Computed values

Formula	Space group	Method	Remark	Cell volume per atom [Å^3/atom]	experiment
PdPtSe2S2	P-1	MACE-MPA-0 (machine-learned potential)	doubtful: it relaxed to a cell whose proportions differ from the given one's by over 8%	24.7	-
CdZn2S3	I-4m2, #119	DFT (PBE)	-	22.0	-
Mg2Zn2SnSiO8	Imm2, #44	rigid-ion Morse (force field)	-	10.6	-
Pb2SnSe3	I4/mmm, #139	DFT (PBEsol)	-	27.6	-
hexagonal close-packed Ni	-	DFT (PBEsol)	-	10.4	Ni (Fm-3m): volume 10.94 Å³/atom (293 K, diffraction)
GeSn3O8	P3	DFT (PBE)	-	22.9	-
BaAlSiH	P3m1, #156	DFT (PBEsol)	-	20.4	-
HfSnS2Se2	Pm, #6	DFT-LDA	-	23.1	-
AlGaAsN	Pmm2, #25	DFT (PBEsol)	-	16.0	-
ZrNiGe2	Pmn2_1, #31	RPBE	-	17.2	-
Ga2PAs	Pmn21	PET-OMAD-S (machine-learned potential)	-	21.3	-
CrB4	Pnnm	DFT (PBEsol)	-	7.2	CrB4 (Immm): volume 7.48 Å³/atom (293 K, diffraction)
Ga3Al2As5	Cm, #8	SevenNet-l3i5 (machine-learned potential)	-	23.8	-
SiGe	P63/mmc	DFT (PBEsol)	-	21.4	-
delafossite InCuO2	R-3m, #166	r2SCAN meta-GGA	-	13.7	volume 13.60 Å³/atom (diffraction)
Hf3N2	C2/m	PET-MAD-S 1.6 (machine-learned potential)	-	13.8	-
CaMnSi	P4/nmm, #129	DFT (PBE)	-	20.0	volume 20.81 Å³/atom (diffraction)
Mg3ZnSe4	Cmmm	PET-OMAD-S (machine-learned potential)	-	19.8	-
Cs8Mg4Sb3AsI4	P1, #1	PET-OMAD-S (machine-learned potential)	-	44.6	-
InAl3Ga2N6	P1, #1	PET-MAD-S 1.6+D3(BJ) (machine-learned potential)	-	11.4	-
Sr2ZrTiO6	I4/m, #87	DFT (PBE)	-	13.2	-
SnSi5	P2/m	r2SCAN meta-GGA	-	22.2	-
MoReSe4	Cm, #8	PBE+D3(BJ)	-	19.5	-
In3P2As	Imm2, #44	GFN1-xTB (tight binding)	-	27.0	-
Pd4Te5S3	R3, #146	MACE-MPA-0 (machine-learned potential)	-	22.2	-
TaCu	R-3m, #166	PET-MAD-S 1.6 (machine-learned potential)	-	15.2	-
BeBrCl	Ima2, #46	PET-OMAD-S+D3(BJ) (machine-learned potential)	-	22.8	-
BaTaO3	Pm-3m	MACE-MPA-0 (machine-learned potential)	-	14.1	-
TaNb3P4	C2, #5	r2SCAN meta-GGA	-	15.9	-
PbGeCSi	P3m1, #156	DFT (PBEsol)	-	19.7	-
Bi2O2Se	I4/mmm, #139	DFT (PBEsol)	-	18.2	volume 18.49 Å³/atom (diffraction)
Fe4Ni	C2/m, #12	MACE-MPA-0 (machine-learned potential)	-	11.8	-